First-principles data

monoclinic germanium phosphide | DFT (PBEsol) | lattice constant a 14.394 Å | b-axis lattice constant 3.676 Å | c lattice constant 8.974 Å | angle β between lattice vectors a and c 97.32 degrees [experimental value: a = 15.14, b = 3.638, c = 9.19 Å (on the paper's own axes)]
cubic barium zirconate | DFT (PBEsol) (remark: of the electrons alone, at long wavelengths) | optical refractive index 2.22 | refractive index anisotropy (Δn) 0.000